Simulation summary

compound  space group  system  measured  functional  remark  result
Y4Pt3Ga  Pmm2  -2% biaxial strain in the (001) plane  -  HSE06  -  volume 22.1 Å³/atom
ZrMnZn3Hg  R3m  +2.4% uniaxial strain along [0001]  -  r2SCAN  doubtful  energy relative to the unstrained cell 2.671 meV/atom; uniaxial stress, positive in tension 1.797 GPa
indium sulfide In3S4  #65  -1% uniaxial strain along [010]  unstrained In3S4 (Fd-3m): volume = 22.02 Å³/atom (diffraction)  r2SCAN  -  volume 22.6 Å³/atom
Cu2AsCl  #156  -  -  PBEsol  -  theoretical band gap 0.00 eV
Rh6PtCu  C2/m  -  -  PBEsol  -  energy of formation 0.02 eV/atom
Pd2AlGe  P21/c  -  -  r2SCAN  -  mean distance from the Ge site to its 8 nearest neighbours 2.632 Å
magnesium titanium boride MgTi2B6  #191  -  -  RPA@r²SCAN  -  energy of formation -0.71 eV/atom
CO2-III  Cmce  -  CO2 (Pa-3): volume = 14.82 Å³/atom (150 K, diffraction)  LDA  -  volume 11.8 Å³/atom